First-principles data

Crystal  Symmetry  Theory  Result  measured
NaCaLa2Sb3  Cc  DFT-HSE06  calculated Eg^dir 0.80 eV  -
Na2Cu2ZrS4  C2/m  DFT-r2SCAN  calculated Eg^dir 0.11 eV  -
Fe5O6  P-1  r2SCAN+U  calculated Eg^dir 1.42 eV  -
CsCuS  Cmcm  DFT-HSE06  calculated Eg^dir 2.90 eV  -
Lu2HfH2O4  P-3m1  DFT-HSE06  calculated Eg^dir 4.87 eV  -
NaInF4  I41/amd  r2SCANh  calculated Eg^dir 5.67 eV; density 4.99 g/cm3  -
CsPbF3  R3c  DFT-HSE06  calculated Eg^dir 4.77 eV; density 5.78 g/cm3; energy relative to competing phases -15 meV atom⁻¹  CsPbF3 (Pm-3m): density 6 g/cm³
CsAuF4  Immm  DFT-HSE06  calculated Eg^dir 5.01 eV; density 5.48 g/cm3; energy relative to competing phases 15 meV atom⁻¹  -
Ca2CrRuO6  P21/m  r2SCAN+U  calculated Eg^dir 0.65 eV  -
LuHfO2N  Pnma  r2SCAN+rVV10  calculated Eg^dir 2.05 eV  -
CdNb2O6  C2/m  DFT-HSE06  calculated Eg^dir 4.82 eV  -
ZrMoI7  C2/m  r2SCAN+rVV10  calculated Eg^dir 1.47 eV  -
CaCO3  P6322  DFT-r2SCAN  calculated Eg^dir 5.17 eV  -
CsNaMoO4  Cc  r2SCANh  calculated Eg^dir 6.17 eV; density 3.33 g/cm3; energy relative to competing phases 32 meV atom⁻¹  -
LiGdO2  P21/c  DFT-HSE06  calculated Eg^dir 5.76 eV; density 7.09 g/cm3  -
Bi2Ge7Te10  R3m  DFT-HSE06  calculated Eg^dir 0.36 eV  -
Pb2FeTaO6  R3m  r2SCAN+U  calculated Eg^dir 2.72 eV  -
Ca2ZrTeO6  P21  DFT-HSE06  calculated Eg^dir 4.31 eV  -
YSe2  P21/c  DFT-HSE06  calculated Eg^dir 1.61 eV  -
SrO  P3m1  DFT-HSE06  calculated Eg^dir 0.43 eV  SrO (NaCl type, Fm-3m): smallest direct gap 5.79 eV (single crystal, 2 K, direct gap at X point)
Cs2Mo6O19  Fm-3m  r2SCAN+U  calculated Eg^dir 3.19 eV  -
Cs3TlF6  R-3  DFT-HSE06  calculated Eg^dir 6.04 eV  -
OsGaAl2  P42/mnm  DFT-PBE  calculated Eg^dir 1.12 eV  -
Ba2InBSe5  Pmc21  DFT-HSE06  calculated Eg^dir 2.44 eV  -
SrCuF5  C2/c  DFT-HSE06  calculated Eg^dir 3.53 eV; density 3.79 g/cm3  -
Ac2Te2Se  R-3m  DFT-HSE06  calculated Eg^dir 2.18 eV  -
Al(NO3)(SeO3)·6H2O  R3  DFT-HSE06  calculated Eg^dir 4.20 eV  -
LaBiCo2O6  P4mm  DFT-r2SCAN  calculated Eg^dir 0.66 eV  -
CsCuCdTe2  I-4m2  DFT-HSE06  calculated Eg^dir 2.05 eV  -
Cu3Nb2O8  P-1  DFT-HSE06  calculated Eg^dir 3.35 eV  Cu3Nb2O8 (P-1): band gap 2.5 eV (film, 145 nm, 295 K, UV-vis absorption edge)
delafossite AgInO2  R-3m  DFT-HSE06  calculated Eg^dir 2.54 eV; density 7.14 g/cm3; energy relative to competing phases -30 meV atom⁻¹  smallest direct gap 3.0 eV (3-layer polytype, powder, diffuse reflectance)
Bi2CdSe4  R-3m  DFT-HSE06  calculated Eg^dir 0.97 eV  -